DFT results

[rev-vdW-DF2+SOC] VTe2 in P63mc, at 0.5 GPa (remark: doubtful): largest single-site spin moment (m_max) = 0.779 μB
[HSE06] low-temperature orthorhombic La2NiO4: largest single-site spin moment (m_max) = 1.719 μB [experiment: ordered moment 1.7 μB (for Ni, roughly, by neutron diffraction)]